With RPBE, we obtain for the rutile hafnium dioxide (001) surface (11.2 Å film) an EA of 1.4 eV. When HfO2 (phase not stated) is measured, the electron affinity is 2.7 eV. With PBE0@PBE, we obtain for Mg<sub>3</sub>Cd<sub>3</sub>Zn<sub>6</sub>Se<sub>4</sub>S<sub>8</sub> (space group Cm, monoclinic) a calculated electronic band gap of 3.2 eV. With HSE06 hybrid DFT, we obtain for the Cu<sub>3</sub>BrI<sub>2</sub> (100) surface (space group Imm2, orthorhombic) (4.2 Å film) a calculated electronic band gap of 3.2 eV. With DFT-LDA, we obtain for a two-dimensional crystal of Bi<sub>2</sub>Te<sub>2</sub>Se (space group R-3m, rhombohedral) (2 layers) a calculated E<sub>g</sub>^dir of 0.502 eV. Measurements on bulk Bi2Te2Se (R-3m) find a band gap of 0.3 eV. Calculations on Mo<sub>3</sub>Al<sub>3</sub>Si<sub>2</sub>Ge (space group C2, monoclinic) with DFT (PBEsol) yield an average volume per atom of 14 Å³ per atom. With DFT (PBEsol), we obtain for a two-dimensional crystal of ordered Sb<sub>2</sub>Se<sub>1.5</sub>S<sub>1.5</sub> (remark: doubtful) an EA of 4.8 eV. Calculations on AuCuO (space group Cmme) with DFT (PBEsol) yield a calculated HOMO-LUMO gap of 0.082 eV. With HSE06@PBE, we obtain for the (001) surface plane of sodium bismuth selenide NaBiSe<sub>2</sub> (space group Fd-3m, cubic) (9.1 Å film) an EA of 3.4 eV. Calculations on SrCa7 (space group P-6m2) with PET-OMAD-S (machine-learned potential) yield a K<sub>0</sub> of 17 GPa. Calculations on the Ni<sub>Fe</sub> defect in Fe<sub>2</sub>O<sub>3</sub> (iron sesquioxide) (space group R-3c, rhombohedral) (25% Ni) with DFT (PBEsol) (remark: doubtful) yield a density of states N(E) averaged over approximately E<sub>F</sub> ± 0.4 eV of 0.678 states/eV per atom, a spin polarization P close to the Fermi level of -76.06 %, a net magnetic moment of the simulation cell (spin only) of 2.001 μB and a highest spin moment of any atom of 1.009 μB. Calculations on the Sn<sub>Sb</sub> defect in a sheet of ScGe<sub>2</sub>SbSe<sub>5</sub> (1 in 4) with DFT (PBE) yield a length of lattice vector a of 3.968 Å, a thickness d from the bottommost to the topmost atom of 13.25 Å, a ⟨d⟩ from the doped site to its 6 NNs of 2.948 Å and a per-atom area change ΔA/A<sub>0</sub> of -0.810 %. Calculations on a sheet of γ-InSe (space group R3m) (1 layer) with PBE+D3(BJ) yield an average nearest-neighbor distance of 2.661 Å, a thickness d from the bottommost to the topmost atom of 5.385 Å and a length of lattice vector a of 4.027 Å. With r2SCAN meta-GGA, we obtain for the titanium tin sulfide TiSn<sub>3</sub>S<sub>8</sub> (space group R-3m, rhombohedral) a length of lattice vector a of 7.371 Å and a c of 17.48 Å. Calculations on the Li<sub>i</sub><sup>0</sup> defect in Ge<sub>2</sub>SiN<sub>4</sub> (space group Cc, monoclinic) (28-atom cell) with r2SCAN meta-GGA yield a calculated max. energy gap near E<sub>F</sub> of 3.028 eV and a calculated HOMO-LUMO gap of 0.000 eV. With r2SCAN meta-GGA, we obtain for the (010) surface plane of barium gold lead oxide BaAu<sub>2</sub>PbO<sub>4</sub> (space group C2/m, monoclinic) (7.6 Å film) an EA of 4.7 eV. Calculations on the (010) surface plane of sodium cobalt fluoride NaCoF<sub>4</sub> (space group Cmmm, orthorhombic) (10.7 Å film) with PBEsol+U yield an EA of 6.4 eV. Calculations on SnGe (space group I-4m2) with GFN1-xTB (tight binding) yield an enthalpy of mixing ΔH<sub>mix</sub> with respect to pure I41/amd tin and I41/amd germanium of -230.9 meV per atom. With DFT (PBE), we obtain for the hexagonal antiperovskite Ba<sub>3</sub>NBi (10-10) surface (6.7 Å film) a surface energy σ of 0.4 J/m^2. Calculations on the germanium(IV) sulfide-II (110) surface (7.9 Å film) with PBEsol+D3(BJ) yield an ionisation energy of 6.6 eV. With DFT-LDA, we obtain for the V<sub>Co</sub><sup>0</sup> defect in cobalt nickel silicide CoNiSi<sub>4</sub> (space group R-3m, rhombohedral) (24-atom cell) a density of states N(E) averaged over approximately E<sub>F</sub> ± 0.4 eV of 0.273 states/eV per atom. Calculations on L12 Ag<sub>3</sub>In with DFT-LDA (remark: doubtful: the k-mesh, or the interpolation on it, may be too coarse) yield a density of states N(E) averaged over approximately E<sub>F</sub> ± 0.4 eV of 0.305 states/eV per atom. Calculations on the V<sub>O</sub><sup>0</sup> defect (3-fold site) in Mg<sub>2</sub>SiO<sub>4</sub> (dimagnesium silicate) (space group Pbam, orthorhombic) (28-atom cell) with DFT (PBEsol) yield a mean outward displacement of first-shell atoms from the defect site of -0.037 Å and a largest host-atom relaxation distance of 0.068 Å. With HSEsol, we obtain for CaCoSi<sub>2</sub>O<sub>6</sub> pyroxene a net magnetization of 0.3 Bohr magnetons per atom. With RPBE, we obtain for the titanium niobium sulfide TiNbS<sub>4</sub> (space group Cmmm, orthorhombic) (remark: doubtful: it includes the strain energy of another functional's geometry) an E<sub>f</sub> of -0.9 eV per atom. With PW91, we obtain for the (10-11) surface plane of Ag (elemental silver) (space group R-3m, rhombohedral) (12.3 Å film) a calculated electronic band gap of 0.0 eV. When bulk Ag (Fm-3m) is measured, the band gap is 0 eV (a metal, no gap). With r2SCAN meta-GGA, we obtain for the V<sub>Cd</sub><sup>0</sup> defect in ordered Mg<sub>0.5</sub>Cd<sub>0.5</sub>S (space group P3m1, trigonal) (36-atom cell, from the pure elements) an E<sub>form</sub> of 4.7 eV. Calculations on intermetallic Zr<sub>3</sub>Cu<sub>2</sub>Au<sub>2</sub>Pb<sub>2</sub> (space group Amm2, orthorhombic) with DFT (PBEsol) yield a calculated electronic band gap of 0.0 eV. With DFT (PBE), we obtain for the (10-10) surface of Hf3CN2 (space group P-3m1) (8.3 Å film) a work function of 3.9 eV. With PET-OMat-S (machine-learned potential), we obtain for VMoCo3Ni (space group C2) a K<sub>0</sub> of 210 GPa. Calculations on Ge<sub>2</sub>COS (space group Cc, monoclinic) with DFT-LDA (remark: doubtful: it includes the strain energy of another functional's geometry) yield an E<sub>f</sub> of -0.2 eV per atom. Calculations on NiPS<sub>3</sub> (nickel thiophosphate) (space group C2/m, monoclinic) with rVV10 yield a length of lattice vector a of 5.873 Å, a b-axis lattice constant of 10.17 Å and a c of 6.623 Å. When it is measured, a = 5.811, b = 10.089, c = 6.628 Å (monoclinic layered, on the paper's own axes). Calculations on the intermetallic RuNiAl<sub>3</sub> (110) surface (space group I4mm, tetragonal) (4.4 Å film) with DFT (PBE) yield a density of states N(E) averaged over approximately E<sub>F</sub> ± 0.2 eV of 0.560 states/eV per atom.